Calculations on tetragonal Cr1 F6 K2 Li1 [P4/mmm, tetragonal] with r2SCAN+U yield a theoretical smallest valence-to-conduction band separation at the same k-point of 2.19 eV. Calculations on tetragonal O8 Rb1 Re2 Tl1 [I-4, tetragonal] with r2SCANh yield a theoretical smallest valence-to-conduction band separation at the same k-point of 4.84 eV, a theoretical band gap with SOC of 4.50 eV, a volumetric mass density of 5.92 g cm⁻³ and an energy above the convex hull of competing phases of 0 meV/atom. With hybrid DFT (HSE06), we obtain for ilmenite-type NaMgCl3 a theoretical smallest valence-to-conduction band separation at the same k-point of 6.87 eV. Calculations on tetragonal Hg1 K2 Si1 Te4 [I-42m, tetragonal] with hybrid DFT (HSE06) yield a theoretical smallest valence-to-conduction band separation at the same k-point of 1.68 eV, a volumetric mass density of 4.99 g cm⁻³ and an energy above the convex hull of competing phases of 1 meV/atom. Calculations on Mn5Fe2Se8 [P-42m] with DFT (r2SCAN) yield a theoretical smallest valence-to-conduction band separation at the same k-point of 0.62 eV. Calculations on triclinic Bi2 Ca1 Na2 O5 [P1, triclinic] with hybrid DFT (HSE06) yield a theoretical smallest valence-to-conduction band separation at the same k-point of 2.96 eV. With hybrid DFT (HSE06), we obtain for trigonal Be1 C1 O3 [P3_121, trigonal] a theoretical smallest valence-to-conduction band separation at the same k-point of 8.18 eV. Calculations on AgRhF4 [P-421m] with hybrid DFT (HSE06) yield a theoretical smallest valence-to-conduction band separation at the same k-point of 2.92 eV. With hybrid DFT (HSE06), we obtain for orthorhombic As1 Cl3 [P2_12_12_1, orthorhombic] a theoretical smallest valence-to-conduction band separation at the same k-point of 5.33 eV. With HSE06+D3, we obtain for orthorhombic Br2 I1 W1 [Amm2, orthorhombic] a theoretical smallest valence-to-conduction band separation at the same k-point of 1.94 eV and a volumetric mass density of 6.63 g cm⁻³. Calculations on rhombohedral C2 Ca1 Cd1 O6 [R32, rhombohedral] with hybrid DFT (HSE06) yield a theoretical smallest valence-to-conduction band separation at the same k-point of 6.22 eV. Measurements on Bi0.5Na0.5TiO3 (rhombohedral perovskite, R3c) find a band gap of 3.07 eV (powder, UV-vis absorption). Calculations on rhombohedral Bi1 Na1 O6 Ti2 [R-3, rhombohedral] with hybrid DFT (HSE06) yield a theoretical smallest valence-to-conduction band separation at the same k-point of 4.54 eV. With r2SCAN+rVV10, we obtain for monoclinic F4 O4 P2 Sr1 [C2/c, monoclinic] a theoretical smallest valence-to-conduction band separation at the same k-point of 6.43 eV. As measured, Ga2 P4 Sr3 (monoclinic, C2/c) has a density of 3.931 g/cm³ (single crystal, 200 K, X-ray density). Calculations on orthorhombic Ga2 P4 Sr3 [Pnnm, orthorhombic] with hybrid DFT (HSE06) yield a theoretical smallest valence-to-conduction band separation at the same k-point of 1.19 eV and a volumetric mass density of 3.87 g cm⁻³. With r2SCAN+rVV10, we obtain for Cs2SiSe4 [C2/m] a theoretical smallest valence-to-conduction band separation at the same k-point of 2.25 eV. With hybrid DFT (HSE06), we obtain for CsCuO2 [Cmcm] a theoretical smallest valence-to-conduction band separation at the same k-point of 3.29 eV.